{"compound": "Y2BiTaO7", "space_group": "Imma", "method": "MACE-MPA-0 (machine-learned potential)", "arithmetic mean of the Voigt and Reuss shear moduli [GPa]": 77.69, "aggregate Young's modulus Y (VRH) [GPa]": 199.2, "polycrystalline Poisson's ratio ν (Hill average)": 0.282, "isotropic aggregate V_P [km s⁻¹]": 5.958, "polycrystalline shear wave velocity [km s⁻¹]": 3.284, "elastic-constant Debye temperature T_D [K]": 449.5}
{"compound": "K5AgSe3", "space_group": "P-62m", "method": "SevenNet-l3i5 (machine-learned potential)", "E_f [eV per atom]": -0.90}
{"compound": "VOCl", "system": "sheet, -1.2% biaxial strain in its plane", "method": "PBEsol", "DOS within ~0.2 eV of E_F [states/eV per atom]": 0.852, "spin polarisation of the electronic states near the Fermi level [%]": 100, "maximum site-projected spin moment [μ_B]": 1.848, "E_strained − E_unstrained [meV atom⁻¹]": 3.252, "average in-plane stress (tensile positive) [N/m]": -1.744}
{"compound": "Ge4PbC3", "space_group": "P3m1", "method": "PBE", "crystallographic density D_x [g cm⁻³]": 6.580, "mean nearest-neighbor separation [Å]": 2.004, "lattice constant a [Å]": 3.563, "cell parameter along the c axis [Å]": 12.25, "average distance from the Pb site to its 3 nearest neighbors [Å]": 2.267}
{"compound": "TaCoTi", "space_group": "P3m1", "system": "on the lattice of TaCoMo", "method": "PBE", "DOS within ~0.2 eV of E_F [states/eV per atom]": 1.479, "average band velocity magnitude at E_F [10⁵ m/s]": 2.213, "spin polarisation of the electronic states near the Fermi level [%]": 24.23, "maximum site-projected spin moment [μ_B]": 0.722}
{"compound": "dipotassium trisulfide (K2S3)", "space_group": "Pnma", "method": "LDA", "remark": "without LO-TO splitting", "top zone-centre optical mode [cm-1]": 428}
{"compound": "Mg6Zn2AlN", "space_group": "P4/mmm", "method": "PBE+D3", "remark": "doubtful: it includes the strain energy of another functional's geometry", "E_f [eV per atom]": 0.19}
{"compound": "Ba2SnTiO6", "space_group": "P4/mmm", "method": "r2SCAN", "remark": "doubtful", "directionally averaged hole effective mass (harmonic mean) [mₑ]": 1.415}
{"compound": "ZrWGa6", "space_group": "C2/m", "system": "-1% biaxial strain in the (010) plane", "method": "MACE-MPA-0 (machine-learned potential)", "E_strained − E_unstrained [meV atom⁻¹]": 1.606, "average in-plane normal stress (+ tensile, − compressive) [GPa]": -1.625}
{"compound": "HfTi2VO8", "space_group": "P2", "system": "-2% uniaxial strain along [010]", "method": "LDA", "maximum site-projected spin moment [μ_B]": 0.785, "E_strained − E_unstrained [meV atom⁻¹]": 2.276, "axial stress under uniaxial loading (tensile positive) [GPa]": -3.089}
{"compound": "PdNiGeSi", "space_group": "Pm", "system": "at 9 GPa", "method": "r2SCAN", "volume [Å^3/atom]": 13.4}
{"compound": "SnSiO4", "space_group": "P2", "method": "MACE-MPA-0 (machine-learned potential)", "E_f [eV per atom]": -2.21}
{"compound": "aluminum orthotantalate (AlTaO4)", "space_group": "P2/c", "method": "r2SCAN", "volume [Å^3/atom]": 10.0, "lab value": "AlTaO4 (C2/m): volume = 11.73 Å³/atom (diffraction)"}
{"compound": "Hf5C2N3", "space_group": "R-3m", "method": "LAK", "DOS within ~0.2 eV of E_F [states/eV per atom]": 0.209}
{"compound": "LiSbS3", "space_group": "R3c", "method": "PBE", "remark": "doubtful", "ε(0)": 31.1}
{"compound": "CuSnO2", "space_group": "P4mm", "method": "LDA", "DOS within ~0.2 eV of E_F [states/eV per atom]": 0.492, "average band velocity magnitude at E_F [10⁵ m/s]": 2.979}
{"compound": "Ta2MoCo9", "space_group": "R3m", "method": "PBEsol", "crystallographic density D_x [g cm⁻³]": 12.03, "mean nearest-neighbor separation [Å]": 2.449, "lattice constant a [Å]": 5.067, "cell parameter along the c axis [Å]": 18.40, "average distance from the Mo site to its 12 nearest neighbors [Å]": 2.527}
{"compound": "La11Ni4In9", "space_group": "Cmmm", "system": "+1.12% shear strain between [001] and [010]", "method": "vdW-DF-C09", "DOS within ~0.4 eV of E_F [states/eV per atom]": 0.727}
{"compound": "Ga2AlPAs2", "space_group": "I-4m2", "system": "+2% biaxial strain in the (001) plane", "method": "PET-MAD-S 1.6 (machine-learned potential)", "volume [Å^3/atom]": 22.4}
{"compound": "SnZnSe2", "space_group": "R-3m", "method": "PET-MAD-S 1.6 (machine-learned potential)", "frequency of the lowest Γ-point optical mode (negative values denote imaginary frequencies) [cm-1]": -62.32}
{"compound": "In3AlP4", "space_group": "Cm", "method": "HSE06@PBE", "theoretical VBM–CBM gap [eV]": 1.81, "lab value": "In3AlP4 (alloy, P63mc): band gap = 2.05 eV (nanostructure, 300 K, cathodoluminescence)"}
{"compound": "VCo2", "space_group": "P-3m1", "method": "PBE", "density of states at the Fermi energy [states/eV per atom]": 1.343, "average band velocity magnitude at E_F [10⁵ m/s]": 2.656, "spin polarisation of the electronic states near the Fermi level [%]": -24.58, "maximum site-projected spin moment [μ_B]": 0.864}
{"compound": "Ti2MoIrSi4", "space_group": "Pm", "system": "-1.5% biaxial strain in the (001) plane", "method": "r2SCAN", "remark": "doubtful: the average over energy may be far from the value at the Fermi level itself, and can even change the other way", "DOS within ~0.2 eV of E_F [states/eV per atom]": 0.429}
{"compound": "In6Se7", "space_group": "P21/m", "system": "at 1.5 GPa", "method": "PBEsol", "lattice constant a [Å]": 9.317, "lattice parameter b [Å]": 4.034, "cell parameter along the c axis [Å]": 17.24, "crystallographic density D_x [g cm⁻³]": 6.478, "mean nearest-neighbor separation [Å]": 2.710, "shortest Se–neighbor distance in the first coordination shell [Å]": 2.649, "lab value": "In6Se7 (P21/m): a = 9.433, b = 4.068 Å (300 K, powder X-ray diffraction, on the paper's own axes)"}